crystal	symmetry	system	measured	theory	remark	result
HfZr3C4 (hafnium zirconium carbide)	C2/m	(010) plane strained biaxially by +3%, remaining dimensions unchanged	-	SevenNet-l3i5 (machine-learned potential)	-	strain energy 37.44 meV per atom; mean biaxial stress (tension positive) 14.40 GPa
Ti3GeO8	Cm	-1.5% biaxial strain in the (100) plane	-	GGA-PBEsol	-	strain energy 4.573 meV per atom; mean biaxial stress (tension positive) -4.247 GPa
GeSiO4	Cmmm	[001]–[010] shear strain: +4.5%	-	r2SCAN meta-GGA	-	ε(0) 12
BaBF4I	F-43m	-	-	LAK	-	theoretical lowest direct band-gap energy E_dir 5.501 eV
SnSSe	-	sheet, ε_biax = -1.2% in plane	-	GGA-PBEsol	doubtful	CBM depth below vacuum 5.0 eV
Cu-Bi compound CuBi	R-3m	-	-	r2SCAN meta-GGA	-	D_calc 10.47 g/cm3; average nearest-neighbor distance ⟨d_NN⟩ 2.785 Å; length of lattice vector a 3.940 Å; c lattice constant 9.645 Å; average distance from the Bi site to its 12 nearest neighbors 3.362 Å
HfCrO5 (hafnium chromium oxide)	Pm	-	-	GGA-PBE	doubtful	density of states within about 0.2 eV of the Fermi energy 0.148 states/eV per atom
YNbO4 (yttrium niobium oxide)	P-4m2	pressurized to 6 GPa	YNbO4 (monoclinic fergusonite, C2/c) at ambient pressure: band gap 4.56 eV (powder, 300 K, diffuse reflectance)	revTPSS	-	theoretical lowest direct band-gap energy E_dir 2.127 eV
Bi2Cr2O7 (bismuth chromium oxide)	Fd-3m	-	-	PBE+U	-	formation energy -1.4 eV/atom
AlGa2Sb3	P3m1	-	-	DFT-LDA	-	Debye temperature derived from elastic moduli 275.7 K
In2GaAlP4 (indium gallium aluminum phosphide)	P-4m2	-	Al0.25Ga0.25In0.5P (alloy, F-43m): band gap 2.25 eV (disordered alloy, at direct-indirect crossover composition)	B3PW91	-	theoretical E_g 2.4 eV
C15 CaIr2	Fd-3m	-	-	GGA-PBE	-	Poisson's ratio (Hill) 0.334; longitudinal wave velocity of the polycrystalline aggregate 4.404 km s⁻¹; speed of sound (shear waves, polycrystal) 2.201 km s⁻¹; Debye temperature derived from elastic moduli 279.7 K